Formula & Symmetry & System & experiment & Method & Result \\
\hline
Sr$_{2}$BeP$_{2}$ & Cmc2$_{1}$, no. 36 & (100) slab, 7.9 Å film & - & r2SCAN & E$_{vac}$ − E$_{CBM}$ 2.8 eV \\
Zn$_{2}$SnO$_{4}$ (zinc orthostannate) & Cmmm, no. 65 & - & - & WC & calculated minimum direct band gap 0.823 eV \\
ordered Hf$_{0.5}$Ti$_{0.5}$NiCuGa & P-4m2, no. 115 & neutral Hf monovacancy (VHf), 32-atom cell & - & r2SCAN & average outward breathing displacement of the defect's nearest neighbours -0.261 Å; maximum host-atom displacement 1.034 Å \\
Sr2CuO3 & Immm & H substituting for O (next to 2 Cu), 16.7% H & - & vdW-DF-cx+U & density of states within about 0.4 eV of the Fermi energy 0.178 states/eV per atom \\
rocksalt tantalum carbide & - & - & a = 4.454 Å (diffraction) & r2SCAN & lattice parameter a 4.468 Å \\
ordered Sn$_{0.25}$Ge$_{0.75}$O$_{2}$ & C2/m, no. 12 & Fe at the Ge position (FeGe) (site 2 of 2), 1 in 9 & - & r2SCAN & net spin magnetisation per cell 4 μ_B; maximum atom-resolved spin moment 3.255 μ_B \\
ordered Al$_{1.5}$Ga$_{0.5}$Se$_{3}$ & Cm, no. 8 & - & - & PBEsol & volume 27 A^3/atom \\
Rb3AuSn4 & Pmmn & Ag substituting for Au, 1 in 4 & - & DSH & calculated largest E$_{g}$ near the Fermi energy 1.156 eV; calculated occupied-unoccupied gap 1.156 eV \\